With DFT-r2SCAN, we obtain for Rh4Pt5Cu (P4/mmm) a bulk modulus of 247 GPa.
With DFT-r2SCAN, we obtain for La6Co3Te (P21/m) a mean Bader basin volume (La) of 27.2 Å³, a mean Bader basin volume (Co) of 26.3 Å³ and a mean Bader basin volume (Te) of 42.7 Å³.
Calculations on K2SnF6 (P42/mnm) with DFT-r2SCAN yield a nearest neighbours (Sn–F) of 1.98 Å and a nearest neighbours (K–F) of 2.58 Å.
Calculations on Tl3Cu2Cl4F2 (I4/mmm) with DFT-HSE06 yield a sizes of the largest moments within atomic spheres (Cu) of 0.32 μB.
Calculations on Tl3Tm2ScTe6 (C2/m) with DFT-HSE06 (remark: 4f levels left out) yield a theoretical least direct gap of 1.29 eV.
With r2SCAN+rVV10, we obtain for Ba2Ce3S8 (C2/m) a volume of 31 Å³/atom.
With DFT-r2SCAN, we obtain for BaCu3S3 (Pm-3n) (remark: metallic, and in good metals electrons carry most of the heat) a bulk over shear modulus of 6.73, a longitudinal sound speed of 4.22 km/s, a transverse sound speed of 1.49 km/s, a mean sound speed of 1.69 km/s, a Debye temperature of 187 K and a minimum lattice thermal conductivity of 0.56 W/(m K).
With DFT-r2SCAN, we obtain for AgCrSnSe4 (Imma) an elastic constant (C11) of 94.6 GPa, an elastic constant (C12) of 39.1 GPa, an elastic constant (C13) of 50.2 GPa, an elastic constant (C22) of 113 GPa, an elastic constant (C23) of 58.1 GPa and an elastic constant (C33) of 86.5 GPa.
Calculations on VMoRu2 (P4/mmm) with DFT-r2SCAN yield an energy of formation of -0.1 eV/atom.
Calculations on Ce2O3 (Ia-3) with r2SCAN+U yield a volume of 18 Å³/atom. Experimentally, Ce2O3 (P321) has a volume of 15.80 Å³/atom (diffraction).
With r2SCAN+rVV10, we obtain for Na3Nd2TbSe6 (C2/m) an electron density of states mass of 1.3 m_e, an effective density of conduction states at 300 K of 3.5e+19 per cm³, a distance to the next conduction band of 0.37 eV, a hole mass of 1.1 m_e, a hole density of states mass of 2.4 m_e and an effective density of valence states at 300 K of 9.4e+19 per cm³.
Calculations on Cu3Rh3Se8 (R-3m) with DFT-r2SCAN yield a nearest neighbours (Cu–Se) of 2.38 Å and a nearest neighbours (Rh–Se) of 2.48 Å.
With DFT-r2SCAN, we obtain for VMo2Ir3 (Pmmm) an elastic constant (C44) of 190 GPa, an elastic constant (C55) of 85.0 GPa and an elastic constant (C66) of 209 GPa.
Calculations on CaTiPt2Zn (I-4m2) with DFT-r2SCAN yield an electrons per atom (filled shells, Ti 3d) of 2.9, a band centre from the Fermi level (filled shells, Ti 3d) of -2.36 eV, an electrons per atom (filled shells, Pt 5d) of 9.2, a band centre from the Fermi level (filled shells, Pt 5d) of -3.79 eV, an electrons per atom (filled shells, Zn 3d) of 10 and a band centre from the Fermi level (filled shells, Zn 3d) of -7.32 eV.
Calculations on La6TeBr8 (R-3) with r2SCAN+rVV10 yield a states at Fermi level with spin-orbit coupling of 0.49 per eV per atom.
Calculations on Sr2AlGe3 (Pnma) with DFT-r2SCAN yield a field gradient Vzz (Al) of 1.34 ×10²¹ V/m², a field gradient's asymmetry (Al) of 0.06, a quadrupole coupling size (Al) of 4.74 MHz and a highest NQR line (Al) of 1.42 MHz.
With DFT-r2SCAN, we obtain for AgRuO4 (I41/a) a net moment of 0.0 μB/atom.
With r2SCAN+rVV10, we obtain for ordered Rb1.5K1.5Bi (P3m1) a nearest neighbours (K–Bi) of 3.57 Å, a nearest neighbours (Rb–K) of 3.65 Å and a nearest neighbours (Rb–Bi) of 3.66 Å.
Calculations on CaPd3P (P4/nmm) with DFT-r2SCAN yield an interband ε2 (3 eV) of 11 and an interband ε2 (5 eV) of 4.7.
Calculations on C10H10Br2HgN6O2 (P-1) with r2SCAN+rVV10 shifted to the HSE06 gap yield an onset of direct absorption at 1 per μm of 3.63 eV, a theoretical onset above band gap of 0.47 eV, an onset of direct absorption at 10 per μm of 4.49 eV, a direct absorption at 589 nm of 0.00 per μm and an efficiency of an ideal solar cell 0.5 μm thick by direct absorption of 1.2 %.
Calculations on TaVSi (P4/nmm) with DFT-r2SCAN (remark: elastically unstable) yield a density of 9.92 g/cm³.
With DFT-r2SCAN, we obtain for CoNi3Ge4 (Pm) a bulk modulus of 157 GPa.
With r2SCAN+rVV10, we obtain for C16H13Cl5CoN4 (P-1) a volume of 11 Å³/atom.
With DFT-r2SCAN, we obtain for Sc2PdAu (P4/mmm) an elastic constant (C11) of 170 GPa, an elastic constant (C12) of 87.8 GPa, an elastic constant (C13) of 98.8 GPa, an elastic constant (C33) of 161 GPa, an elastic constant (C44) of 45.4 GPa and an elastic constant (C66) of 29.4 GPa.